- SrIr2B2 (Fddd), neutral vacancy on the iridium sublattice (VIr), 30-atom simulation cell, with respect to the elemental phases: HSE (remark: doubtful: it includes the strain energy of another functional's geometry) formation energy 3.34 eV
- Ba3MoO6 (C2/m): GGA-PBEsol hole mass (harmonic mean over directions) 1.773 m_e, shear modulus (Hill average) 21.70 GPa, Young's modulus (Hill average) 60.64 GPa, Poisson's ratio (Hill average) 0.397, longitudinal speed of sound in a polycrystal 4.570 km/s
- GaAl2N3, (010) film, about 14 Å thick ({110} on the underlying cubic axes): HSE ionization potential 6.51 eV
- HfCoAl2, (001) surface slab, slab thickness of about 13 Å, surface indexed in the ordered cell: GGA-PBEsol lattice constant a 3.944 Å, lattice constant b 9.281 Å, mean distance to the nearest neighbour 2.457 Å, height between the outermost atoms 12.39 Å
- AuPd2InSn2 (P-3m1), (10-10) surface, 7.9 Å film: PET-OMat-S (machine-learned potential) surface energy 0.50 J/m²
- ZrBi (P213), (001) surface, 8.6 Å film: DFT-LDA (remark: doubtful: it includes the strain energy of another functional's geometry) surface energy 1.16 J/m²
- C40 TaGe2 (P6_422): r²SCAN volume 16.0 Å³ per atom [observed: volume = 15.79 Å³/atom (diffraction)]
- Ca5Ga3 (Fmmm), neutral vacancy on the calcium sublattice (VCa) (site 1 of 3), 32-site supercell: r²SCAN mean outward shift of the defect site's first shell of neighbours -0.035 Å, largest shift of a host atom 0.207 Å
- PdCo3SiGe3 (0 1 0) surface (Cm), d_slab = 3.6 Å: HSE12s density of states within about 0.2 eV of the Fermi level 0.207 states/eV per atom
- W2IrPt (1 1 0) surface (P4/mmm), d_slab = 5.8 Å: r²SCAN mean distance to the nearest neighbour 2.687 Å, distance between the film's outermost nuclei 3.766 Å, shortest distance between two atoms 2.669 Å
- Mn2GaGe (I4mm), (110) surface, 5.7 Å film: HSE calculated band gap 0.00 eV
- Sc2SbAsS6 (Pm): DFT-LDA mean electron effective mass 0.71 electron masses
- Pd4CuSn (1 0 0) surface (C2/m), d_slab = 9.0 Å: r²SCAN mean distance to the nearest neighbour 2.669 Å, distance between the film's outermost nuclei 6.951 Å, shortest distance between two atoms 2.659 Å
- Ba4SbS2 (P2_1/m): r²SCAN density of states within about 0.4 eV of the Fermi level 0.548 states/eV per atom
- Sc2MoAl3 (R-3m), neutral scandium antisite on the aluminum site (ScAl), 24-atom simulation cell, with respect to the elemental phases: GGA-PBEsol formation energy 1.49 eV
- Ti6CoSe2 (P-62m), (10-10) surface, 11.9 Å film: GGA-PBEsol density of states within about 0.2 eV of the Fermi level 0.928 states/eV per atom, spin polarisation near the Fermi level 4.69 %, largest spin moment on one atom 0.447 μB
- CaMgGe (Pnma), (001) surface, 4.1 Å film: HSE ionization potential 2.79 eV
- Ti4RuAg (1 1 0) surface (P4/mmm), d_slab = 4.2 Å: GGA-PBEsol surface energy 2.13 J/m²
- La3GeSe2 (C2/m): AM05 density of states within about 0.4 eV of the Fermi level 0.379 states/eV per atom
- CaYSe2 (P4/mmm), calcium-site lead (PbCa), 1/8 substitution: HSE12s density of states within about 0.4 eV of the Fermi level 0.275 states/eV per atom
- Al2C (P-3m1): GGA-PBEsol density of states within about 0.4 eV of the Fermi level 0.159 states/eV per atom
- Hf3Ta2S6Se4 (Cm): r2SCAN+D3(BJ) mean distance from Ta to its 6 nearest neighbours 2.540 Å
- ilmenite-type CdSnO3, oxygen-site nitrogen (NO), 1/24 substitution: SevenNet-l3i5 (machine-learned potential) substitution energy 4.31 eV
- TaFeCo4 (F-43m): PBEsol+DMFT largest lasting moment of a d shell in the paramagnet 2.430 μB, largest instantaneous moment of a d shell 2.688 μB
- Au5Ag6Zn (Immm): GGA-PBEsol (remark: without LO-TO splitting) highest zone-center phonon frequency 165 cm⁻¹
- AlSiS3 (P-31m): HSE06+D3 elastic constant C44 2.06 GPa, Poisson's ratio (Hill average) 0.263
- Sc4Ni5Zn (P4/mmm), neutral C interstitial, 40-atom cell: r²SCAN (remark: doubtful: the cells may differ in a second way, such as a distortion that only some of them made, so their differences needn't come from the stated change) density of states within about 0.4 eV of the Fermi level 0.564 states/eV per atom
- Li3Tl2Br5 (C2/m), neutral vacancy on the lithium sublattice (VLi) (4-fold site), 30-atom simulation cell, with respect to the elemental phases: r2SCAN+rVV10 (remark: doubtful: it includes the strain energy of another functional's geometry) formation energy 4.09 eV
- Cs2CaCd2S4 (C2/m), neutral vacancy on the cadmium sublattice (VCd), 36-site supercell: DD-PBE0 calculated widest gap near the Fermi level 2.335 eV, largest spin moment on one atom 0.761 μB
- Ba2CdZnO2S2 (P3m1), (11-20) surface, 4.1 Å film: r²SCAN ionization potential 4.50 eV
- In6P2As3Sb (P-4m2): HSE calculated widest gap near the Fermi level 0.410 eV, calculated gap between filled and empty levels 0.410 eV
- ordered Hf0.5Ti0.5S2 (P2_1/m), neutral vacancy on the sulfur sublattice (VS) (next to 3 Ti), 36-site supercell: r2SCAN+D3(BJ) mean outward shift of the defect site's first shell of neighbours 0.360 Å, largest shift of a host atom 0.368 Å